DFT results

Crystal, Space group, Functional, Pressure dependence ∂νi/∂P of the highest-frequency vibration [cm-1/GPa], Mode Grüneisen parameter of the highest-frequency phonon, Lowest Grüneisen parameter among modes from 50 cm-1 upward, Bulk modulus [GPa], measured
cubic rubidium hexafluoromanganate(IV), -, r2SCAN+U, 3.7, 0.13, 0.12, 21, -
orthorhombic palladium diselenide, -, r2SCAN+rVV10, 1.1, 0.12, -1.8, 29, -
In2PdLa, Cmcm, r2SCAN, 3.7, 1.80, 1.5, 75, -
Nb2Ba4O9, P6_3/m, r2SCAN, 7.2, 0.73, -2.5, 80, -
Ni9Ti2Zr, R-3m, r2SCAN, 2.8, 1.92, 1.4, 203, -
Ga2Ti7O6, C2/m, r2SCAN, 4.8, 1.25, 1.0, 179, -
SrBa2O3, Immm, r2SCAN, 4.8, 1.17, 0.8, 80, -
CoNbO4, C2/m, r2SCAN+U, 5.8, 1.19, -1.4, 193, -
Hf3GaC, Cmcm, r2SCAN, 4.7, 1.22, 0.9, 155, -
BaGe4O9 (barium tetragermanate), P321, r2SCAN, 3.9, 0.43, -1.1, 99, -
langasite-type TaAl3Sr3Si2O14, -, r2SCAN, 4.3, 0.47, -0.67, 108, -
TeOF2, P21, r2SCAN+rVV10, 0.4, 0.01, -0.39, 29, -
double perovskite strontium aluminum niobate, -, r2SCAN, 6.3, 1.38, 0.7, 185, -
MnSb2O6, P-31m, r2SCAN+U, 3.4, 0.61, -0.9, 117, -
Al3YN4, Cm, r2SCAN, 4.5, 1.01, -0.9, 168, -
tetragonal germanium oxide, -, r2SCAN, 5.3, 1.52, -2.5, 245, "bulk modulus 258 GPa (rutile, K' fixed at 7)"
MnB4 (manganese tetraboride), Pnnm, r2SCAN, 3.7, 1.04, 0.61, 273, "MnB4 (monoclinic, Peierls-distorted, P21/c): bulk modulus 254 GPa (synchrotron powder X-ray diffraction in diamond anvil cell)"
zinc-blende InAs, F-43m, r2SCAN+rVV10, 4.7, 1.32, 1.32, 60, bulk modulus 58 GPa (cubic)
Zn2Ge3O8, P4_332, r2SCAN, 5.2, 1.10, -0.7, 163, -
Pd9Mn7, I4/mmm, r2SCAN, 2.9, 1.85, 1.3, 145, -
high-temperature monoclinic bismuth(III) phosphate, -, r2SCAN, 5.0, 0.26, -2.16, 55, "BiPO4 (monazite-type monoclinic (phase II), P21/c): bulk modulus 101 GPa (300 K, high-pressure powder XRD)"
PtSe2 (platinum diselenide), R-3m, r2SCAN+rVV10, 0.9, 0.12, 0.12, 32, -
BaAu2Sn2, P4/nmm, r2SCAN, 6.2, 2.70, 2.0, 64, -
Rh6YbAs4, P-6m2, r2SCAN, 3.0, 2.10, 1.3, 190, -
In2Te5, I4/m, r2SCAN+rVV10, 4.2, 0.46, 0.2, 21, -
fergusonite lutetium niobate, -, r2SCAN, 2.7, 0.52, -1.1, 160, -
VSnMgF6, P-31c, r2SCAN+U, 5.9, 0.81, -9.6, 71, -
Zn(N3)2 (zinc azide), P2_1/c, r2SCAN+rVV10, 8.7, 0.10, -0.5, 28, -
GaIn2As3, I-4m2, r2SCAN+rVV10, 4.1, 1.06, -1.6, 64, -
CuLa4O7, C2/m, r2SCAN, 4.3, 1.01, 0.89, 123, -
Mg2Ca, P6_3/mmc, r2SCAN, 14.1, 1.57, 0.8, 32, "bulk modulus 31.5 GPa (single crystal, Hill average of measured single-crystal elastic constants)"
CaTi2O5, Pbam, r2SCAN, 5.9, 0.96, -0.2, 137, -